Simulation summary

crystal & space group & theory & volume [A^3/atom] & measured \\
\hline
Nb5Se2 & I4/mmm & DFT-r2SCAN & 19.4 & - \\
Li$_5$Sn & Cmcm, No. 63 & DFT-PBE & 17.6 & - \\
AgCd$_2$I$_7$ & I2$_1$2$_1$2$_1$, No. 24 & DFT-PBE & 157.3 & - \\
H-LaBO3 & P21/m & DFT-PBE & 13.1 & volume 12.86 Å³/atom (diffraction) \\